Simulation summary

We ran r2SCAN on YScO2(O2) (P-1) and found that its average volume per atom is 12 Å³/atom.

We ran r2SCAN+rVV10 on In2GeTe4 (P1) and found that its average volume per atom is 33 Å³/atom.

When Y6O8(O2) (C2/m) is calculated with r2SCAN, the average volume per atom is 14 Å³/atom.

When Zn2PdIrS5 (Pm) is calculated with r2SCAN+rVV10, the average volume per atom is 18 Å³/atom.

We ran r2SCAN+U on Ac2Cu2O5 (Pbam) and found that its average volume per atom is 13 Å³/atom.

When Ba4CaGe (P4/nmm) is calculated with r2SCAN, the average volume per atom is 51 Å³/atom.

When Zn9Be2Mn2As2Te10 (P3m1) is calculated with r2SCAN+rVV10, the average volume per atom is 26 Å³/atom.

We ran r2SCAN on Zn3(PO4)2 (P-1) and found that its average volume per atom is 11 Å³/atom. Experimentally, Zn3(PO4)2 (C2/c) has a volume of 12.80 Å³/atom (diffraction).

When LiNbMoB6 (P63/mmc) is calculated with r2SCAN, the average volume per atom is 9 Å³/atom.

We ran r2SCAN on Mg3MoN4 (P-1) and found that its average volume per atom is 10 Å³/atom.

We ran r2SCAN on AcS2 (P-1) and found that its average volume per atom is 26 Å³/atom.

When MgInSi (Cmcm) is calculated with r2SCAN, the average volume per atom is 22 Å³/atom.